{"compound": "AlGa3P3As", "space_group": "#8", "method": "GFN1-xTB (tight binding)", "volume [Å³ per atom]": 22.4}
{"compound": "rhombohedral TiBaO3", "method": "PBEsol+U", "volume [Å³ per atom]": 12.7, "observed": "volume = 12.84 Å³/atom (diffraction)"}
{"compound": "SnSi2O6", "space_group": "#21", "method": "rigid-ion Morse (force field)", "volume [Å³ per atom]": 16.8}
{"compound": "ScPt2In3", "space_group": "R3m", "method": "GGA-PBE", "volume [Å³ per atom]": 22.5}
{"compound": "FeNi", "space_group": "#99", "system": "under biaxial strain of -1% in the (001) plane", "method": "GGA-PBE", "volume [Å³ per atom]": 11.2, "observed": "unstrained FeNi (P4/mmm): volume = 11.49 Å³/atom (diffraction)"}
{"compound": "CoFe3Te4", "space_group": "#115", "system": "under biaxial strain of +3% in the (001) plane", "method": "rev-vdW-DF2", "volume [Å³ per atom]": 22.0}
{"compound": "SiS2", "space_group": "#194", "method": "PBE+D3(BJ)", "volume [Å³ per atom]": 17.4, "observed": "SiS2 (I-42d): volume = 21.34 Å³/atom (diffraction)"}
{"compound": "Pb2SiC", "space_group": "#8", "method": "GGA-PBEsol", "volume [Å³ per atom]": 23.0}
{"compound": "VMoP2Br2", "space_group": "#187", "method": "rev-vdW-DF2", "volume [Å³ per atom]": 18.5}
{"compound": "Cu2CeGe2", "space_group": "#139", "method": "DFT-LDA", "volume [Å³ per atom]": 16.5}
{"compound": "Ga2In2SSe3", "space_group": "#156", "method": "PBE+D3(BJ)", "volume [Å³ per atom]": 26.2}
{"compound": "wolframite WNiO4", "system": "alternating spin-up and spin-down (001) planes", "method": "GGA-PBE", "volume [Å³ per atom]": 10.9, "observed": "WNiO4 (P2/c): volume = 10.65 Å³/atom (diffraction)"}
{"compound": "CaSO4", "space_group": "#216", "system": "uniaxially strained by +1% along [111]", "method": "r2SCAN meta-GGA", "volume [Å³ per atom]": 25.5, "observed": "unstrained CaSO4 (Cmcm): volume = 12.63 Å³/atom (diffraction)"}
{"compound": "MoWS2Se2", "space_group": "#164", "system": "uniaxially strained by +1% along [1-100]", "method": "PET-MAD-S 1.6+D3(BJ) (machine-learned potential)", "volume [Å³ per atom]": 19.4}
{"compound": "Al3GaIn2As6", "space_group": "#8", "system": "under biaxial strain of +2% in the (010) plane", "method": "SevenNet-l3i5 (machine-learned potential)", "volume [Å³ per atom]": 26.3}
{"compound": "Ag4TeO5", "space_group": "P-1", "method": "SevenNet-0 (machine-learned potential)", "volume [Å³ per atom]": 14.9}